DFT results

| Crystal | Space group | experiment | Functional | Result |
|---|---|---|---|---|
| AgAsS | Pnma, #62 | - | PBEsol | shear modulus (VRH average) 13.65 GPa; Hill-averaged Young's modulus 37.96 GPa; VRH Poisson's ratio 0.391; longitudinal wave velocity of the polycrystalline aggregate 3.812 km s⁻¹; polycrystalline shear wave velocity 1.614 km s⁻¹; θD from elastic constants 191.9 K |
| CaAl2S4 | R-3m, #166 | CaAl2S4 (Fddd): band gap 4.83 eV (single crystal, 13 K, optical absorption) | HSE06+D3(BJ) | calculated Eg^dir 2.858 eV; hole effective mass mh* harmonically averaged over directions 0.777 m0; shear modulus (VRH average) 23.40 GPa; Hill-averaged Young's modulus 60.14 GPa; elastic constant C11 103.2 GPa; elastic constant C12 42.06 GPa |